Simulation summary

compound & space group & system & observed & functional & remark & result \\
\hline
spinel ZnCr$_2$Se$_4$ & - & - & ordered moment 3.04 μB (for Cr, 1.5 K, powder neutron diffraction) & LDA & - & maximum site-projected spin moment 3.207 μB \\
face-centered cubic Ta & - & - & - & r²SCAN & doubtful: the cell is unstable against strain in DFT & elastic constant C$_{11}$ 128.0 GPa; elastic constant C$_{12}$ 234.5 GPa; elastic constant C$_{44}$ 83.17 GPa \\
BaSrTi$_2$O$_6$ (barium strontium titanium oxide) & Amm2 & - & - & SevenNet-0 (machine-learned potential) & - & formation energy per atom -2.97 eV/atom \\
Be3 S1 Se3 Zn1 & R3m & - & - & GGA-PBE & - & B$_0$ 74 GPa \\
Hg4 S1 Se3 & P$\bar{4}$3m & -1.2% biaxial strain parallel to (001) & - & PET-MAD-S 1.6+D3(BJ) (machine-learned potential) & - & volume 28.2 A^3/atom \\
Al4 As1 P3 & Amm2 & - & - & SevenNet-l3i5 (machine-learned potential) & without LO-TO splitting & ω$_{max}$(Γ) 404 cm-1 \\
Ge1 O6 Si2 & C222 & - & - & GGA-PBEsol & doubtful & volume 14.6 A^3/atom \\
Mo1 S1 Se1 & - & 2D form, +1% in-plane biaxial strain & - & GFN1-xTB (tight binding) & - & minimum optical phonon frequency ω$_{min}$ at the Γ point (imaginary modes negative) 172.2 cm-1 \\
NaLaZr2O6 & P4/mmm & at 12 GPa & - & GGA-PBEsol & - & theoretical bandgap energy 3.22 eV \\
Cd2SeTe & R3m & +1% biaxial strain in the (0001) plane & - & PBE+D3(BJ) & - & energy relative to the unstrained structure 1.442 meV/atom; mean biaxial stress (tension positive) 0.709 GPa \\
Ge7 Si1 & Cm & +2% biaxial strain parallel to (010) & - & PET-OMAD-S (machine-learned potential) & - & energy relative to the unstrained structure 7.881 meV/atom; mean biaxial stress (tension positive) 2.731 GPa \\
Pb2 S1 Te1 & Pmm2 & +1.5% biaxial strain parallel to (100) & - & GLLB-SC & - & orientationally averaged effective hole mass (harmonic average) 0.162 mₑ \\
Ga$_3$AlAs$_4$ (gallium aluminum arsenide) & Pmm2 & - & Ga0.75Al0.25As (alloy, F-43m): band gap 1.81 eV (film, 300 K, direct, reflectivity) & GGA-PBE & - & theoretical bandgap energy 0.52 eV \\
Ba2 F3 H3 Na2 & P$\bar{4}$m2 & at a pressure of 6 GPa & - & HSE06@PBE & - & theoretical direct band gap 4.882 eV \\
half-Heusler HfPtGe & F$\bar{4}$3m & - & - & PW91 & - & theoretical direct band gap 1.055 eV \\
O4 Si1 Sn1 & F$\bar{4}$3m & - & - & revPBE & doubtful & orientationally averaged effective hole mass (harmonic average) 2.214 mₑ \\
Bi1 Ge2 Sb1 Te5 & P1 & P1 ordering, 67% unlike pairs & - & GGA-PBEsol & - & formation energy per atom -0.09 eV/atom \\
Li$_3$Zr$_2$Ir$_3$B (lithium zirconium iridium boride) & R3m & under uniaxial strain of -0.75% in the [0001] direction & - & GGA-PBEsol & - & mean ε$_{trans}$ 0.196 % \\
GeSi5C6 & P3m1 & +3% uniaxial strain along [11-20] & - & GGA-PBEsol & - & orientationally averaged effective hole mass (harmonic average) 0.578 mₑ; energy relative to the unstrained structure 12.41 meV/atom; stress along the uniaxial loading direction (positive for tension) 12.47 GPa \\
Pb$_2$LaTaO$_6$ (lead lanthanum tantalum oxide) & C2/m & - & - & GGA-PBE & - & mass per unit volume 8.655 g/cm3; mean nearest-neighbour distance 2.146 Å; lattice constant a 10.15 Å; lattice parameter b 5.969 Å; lattice constant c 6.300 Å; angle between the a and c axes of the conventional cell 123.4 ° \\
MgZn$_3$O$_4$ (magnesium zinc oxide) & P3m1 & +2.4% biaxial strain parallel to (0001), zero out-of-plane strain & - & GGA-PBE & - & mean nearest-neighbour distance 2.032 Å; minimum distance from Mg to its nearest neighbors 2.023 Å; largest Mg–ligand distance in the first coordination shell 2.028 Å \\
ZrTiSi$_2$ (zirconium titanium silicide) & Pmmm & at a pressure of 6 GPa & - & GGA-PBEsol & - & largest Zr–ligand distance in the first coordination shell 2.859 Å; ΔV/V -4.144 % \\
InAlN$_2$ (indium aluminum nitride) & P3m1 & shear strain of +3.6% between the [1$\bar{1}$00] and [0001] directions & Al0.5In0.5N (alloy, wurtzite, P63mc): optical gap 2.56 eV (film, sputtered on sapphire, degenerate n-type 10^20-10^21 cm-3, Burstein-Moss shifted) & HSE06@PBE & - & theoretical bandgap energy 1.22 eV \\
rutile TiO2 & P42/mnm & at 12 GPa & TiO2 (anatase, I41/amd) at ambient pressure: electron mass 1 m_e (smallest effective mass, slightly oxygen-deficient) & GGA-PBE & doubtful & effective mass of electrons 0.83 mₑ \\
In2TeP & Ama2 & - & - & LDA & - & mass per unit volume 6.310 g/cm3; mean nearest-neighbour distance 2.716 Å; lattice constant a 6.952 Å; lattice parameter b 10.99 Å; lattice constant c 10.70 Å; mean P-site bond distance (CN = 2) 2.639 Å \\
S1 Se5 Sn5 Zn1 & Pm & - & - & GGA-PBE & - & mean Sn-site bond distance (CN = 4) 2.956 Å \\
W3MoSe8 & Imm2 & +1.6% biaxial strain in the (010) plane & - & GFN1-xTB (tight binding) & - & volume 19.6 A^3/atom \\
KYF$_4$ (potassium yttrium fluoride) & R$\bar{3}$m & - & - & GGA-PBE & - & static dielectric constant ε$_0$ 9.2 \\
LiAgClBr & P4/mmm & -2.4% biaxial strain in the (100) plane & - & GGA-PBEsol & - & energy relative to the unstrained structure 4.658 meV/atom; mean biaxial stress (tension positive) -1.494 GPa \\
rock-salt TiN & Fm-3m & -2% uniaxial strain along [001] & - & PBE+D3(BJ)-ATM & - & minimum optical phonon frequency ω$_{min}$ at the Γ point (imaginary modes negative) 521.9 cm-1 \\
TaWN$_2$ (tantalum tungsten nitride) & P3m1 & +1.5% biaxial strain parallel to (0001) & - & LDA & - & DOS within ~0.2 eV of E$_F$ 0.703 states/eV per atom; mean carrier speed at the Fermi energy 2.942 10⁵ m/s \\
Mo4 S1 Se4 Te3 & P3m1 & +2% biaxial strain parallel to (0001) & - & PBE+D3(BJ) & without LO-TO splitting & ω$_{max}$(Γ) 391 cm-1 \\